As measured, NbC (Fm-3m) has a volume of 11.16 Å³/atom (diffraction). PBE gives B1 NbC an atomic volume of 11.4 Å³/atom.

As measured, unstrained SrAlSiH (P3m1) has a band gap of 0.63 eV (powder, optical absorption). GW (G₀W₀@PBE) predicts that SrAlSiH (space group P3m1, trigonal) ((0001) in-plane biaxial strain of -0.75%) has a calculated band-gap energy of 1.02 eV.